Calculated properties

cubic Cu [Fm3̄m, No. 225] by GFN1-xTB (tight binding) => Voigt–Reuss–Hill shear modulus 18.56 GPa, E_VRH 51.28 GPa, elastic tensor component C11 87.61 GPa, elastic tensor component C12 64.34 GPa, elastic tensor component C44 25.39 GPa, Poisson's ratio (Voigt–Reuss–Hill average) 0.382; vs measured: shear modulus 45 GPa (fcc), Young's modulus 125 GPa (fcc, 298 K), C11 170 GPa (single crystal, 300 K, ultrasonic pulse-echo), C12 121.4 GPa (A1, single crystal, 298 K, adiabatic), C44 75 GPa (single crystal, 300 K), Poisson's ratio 0.343 (A1 (fcc))
rhombohedral Al₄HfZrC₅ [R3m, No. 160], +1.5% biaxial strain in (0001), no Poisson relaxation by PBEsol => electronic density of states near the Fermi level (within about 0.4 eV) 0.167 states/eV per atom, strain energy per atom 8.196 meV/atom, avg. in-plane stress (+ = tension) 7.240 GPa
orthorhombic HfZr₂MoN₄ [Pmm2, No. 25] by PBEsol => E_f -1.57 eV atom⁻¹
rhombohedral ZnCdHfGeO₆ [R3, No. 146], +2.25% biaxial strain parallel to (0001) by PBE => strain component in the direction normal to (0001) -2.145 %
orthorhombic Pb₃HfSn₂S₉ [Cmmm, No. 65] by PET-OMat-S (machine-learned potential) => E_f -0.42 eV atom⁻¹
Zn3TeO6 [R3] by PBE => calculated band gap Eg 1.11 eV
monoclinic TiSi₂O₆ [C2, No. 5], +1.5% biaxial strain parallel to (001) by LDA => volume 13.6 Å3/atom
orthorhombic PbSrHfSnO₆ [Pmmm, No. 47], lattice parameters set to BaSrHfSnO₆ values by r2SCAN => mean nearest-neighbour distance 2.224 Å, average distance from the Pb site to its 12 nearest neighbors 2.926 Å
tetragonal Ca₄PBiO [I4mm, No. 107] by PBE => ρ 3.986 g/cc, mean nearest-neighbour distance 2.599 Å, length of lattice vector a 4.608 Å, unit-cell parameter c 16.33 Å, average distance from the P site to its 9 nearest neighbors 3.148 Å
ZrHf2MoSi8 [C222] by RPBE => calculated band gap Eg 0.00 eV
trigonal CdMgSSe [P3m1, No. 156], ε_[11̄00] = +0.5%, uniaxial by r2SCAN => average electron effective mass 0.19 m₀
TiO₂(B) by PBE => shortest Ti–X distance (X any atom) 1.774 Å